Computed values

HSE06 hybrid DFT predicts that rhombohedral Sr₃Y(BO₃)₃ (BOYS) (R3̄) has a cell volume per atom of 13.2 Å³ per atom.

r2SCAN meta-GGA predicts that orthorhombic YOCl (yttrium oxide chloride) (Pmmn) has a ΔEf of -3.37 eV per atom. Measurements on YOCl (P4/nmm) find a formation enthalpy of -1020 kJ/mol (powder, 298 K, oxide melt drop solution calorimetry).

r2SCAN meta-GGA predicts that the (100) cubic Sr₃Nb₄O₁₂ surface (Im3̄) has a non-dissociative H₂ adsorption energy with the r2SCAN functional of -0.21 eV.

r2SCAN+U gives orthorhombic CaMnAlO₄ (Pnma) a modulus of rigidity (G) of 94 GPa and a Young's modulus of 239 GPa.

r2SCAN meta-GGA predicts that tetragonal ZnIn₄As₄Te (I4̄) has a cell volume per atom of 28.5 Å³ per atom.

r2SCAN+rVV10 predicts that a (112) slab of tetragonal HfSb₂ (hafnium diantimonide) (I4/mcm) has a work function φ of 4.56 eV.

HSE06 hybrid DFT gives cubic Sc₂Sn₃Br₁₂ (Ia3̄d) a computed minimum direct energy gap of 3.51 eV and a computed energy gap including spin-orbit interaction of 3.28 eV.

r2SCAN+rVV10 gives cubic BaMg₃ZnTe₅ (P2₁3) a ρ of 4.50 g cm⁻³ and a cohesive energy per atom of 3.27 eV per atom.

r2SCAN meta-GGA gives orthorhombic bismuth metasilicate (Cmc2₁) a r2SCAN-calculated ε_inf of 4.55.

r2SCAN meta-GGA gives hexagonal Hf₃TaWSi₃N (P6̄c2) a ΔEf of -0.99 eV per atom.

G₀W₀@r2SCAN (with r2SCAN's spin-orbit coupling added) predicts that orthorhombic RbAgZrSeS₂ (Cmcm) has a computed min. direct gap (G0W0, incl. SOC) of 1.51 eV and a computed difference between the direct and fundamental band gaps (G0W0+SOC) of 0.00 eV.

r2SCAN+U predicts that Y2AlCrO6 (P21/c) has a cell volume per atom of 10.6 Å³ per atom.

HSE06 hybrid DFT predicts that monoclinic Bi₃Cu(PO₄)₃Cl (P2₁/m) has a ΔEf of -1.81 eV per atom.

r2SCAN meta-GGA gives trigonal ordered Ba₀.₅Ca₀.₅Ir₂ (P3̄m1) a cell volume per atom of 19.0 Å³ per atom.

G0W0 with spin-orbit coupling gives Cs4Ca3I10 (I4/mmm) a computed VBM–CBM gap of 5.92 eV.

r2SCAN meta-GGA predicts that Rb5NaAl3O3(BO3)3 (P-6) has a ΔEf of -2.53 eV per atom.

r2SCAN meta-GGA predicts that tetragonal Mn₂Fe₃As₄ (P4₂/m) has a Wulff-averaged surface energy of 0.63 J/m², a percentage of total facet area from the dominant form in the equilibrium morphology of 69 %, an equilibrium crystal shape (ECS) flatness of 1, a crystal elongation from the Wulff construction of 1.87, a particle sphericity from the Wulff construction of 0.83 and an E_f of a 5 nm nanoparticle of -0.108 eV per atom.

r2SCAN meta-GGA gives the (110) cubic Cu₆Zn₇Al₄Se₁₆ surface (I4̄3m) (remark: may be polar) a surface formation energy of 0.49 J/m².

G0W0 with spin-orbit coupling predicts that PbHgS2 (R-3m) has a computed VBM–CBM gap of 0.63 eV.

r2SCAN+rVV10 predicts that trigonal Zn₂NiRe₂TeO₁₄ (P3̄1c) has a ΔEf of -1.49 eV per atom.

r2SCAN meta-GGA gives the (100) triclinic Li₂UW₂O₁₀ surface (P1̄) an ionization energy of 7.51 eV.

r2SCAN meta-GGA predicts that LiTiAl6 (P4/mmm) has a total magnetic moment per atom of 0.00 μ_B/atom.

r2SCAN meta-GGA gives monoclinic PdIn (C2/m) a ΔEf of -0.57 eV per atom. In experiments on PdIn (Pm-3m), the formation enthalpy is -122.8 kJ/mol (powder, 320 K, liquid-tin solution calorimetry).

r2SCAN meta-GGA gives Fe5Al3B2 (P4/mbm) an incompressibility of 153 GPa.

r2SCAN meta-GGA gives monoclinic LiAlSiO₄ (Pc) a ΔEf of -3.02 eV per atom. Experimentally, LiAlSiO4 (eucryptite) has a formation enthalpy of -2123.3 kJ/mol (298.15 K).

r2SCAN meta-GGA gives monoclinic BiAlS₂ (P2/c) a total magnetic moment per atom of 0.00 μ_B/atom.

r2SCAN meta-GGA gives monoclinic PdGeTeO₆ (C2) (nonmagnetic calculation) a computed minimum direct energy gap of 0.67 eV.

an optimally tuned hybrid with spin-orbit coupling predicts that Li4Sr2BiSbI2 (R3m) has a computed VBM–CBM gap of 1.41 eV.

r2SCAN meta-GGA gives orthorhombic Hf₁₁Au₆N₆ (Pmmn) a total magnetic moment per atom of 0.00 μ_B/atom.

r2SCAN+rVV10 predicts that the (001) monoclinic Ag₂HgGeSe₃S surface (Cm) has a surface formation energy of 0.37 J/m².

r2SCAN meta-GGA predicts that the (010) orthorhombic ordered AlSb₀.₅As₀.₅ surface (Pmn2₁) has a surface formation energy of 0.65 J/m².

r2SCAN meta-GGA gives EuB2O4 (R-3) a modulus of rigidity (G) of 22 GPa and a Young's modulus of 59 GPa.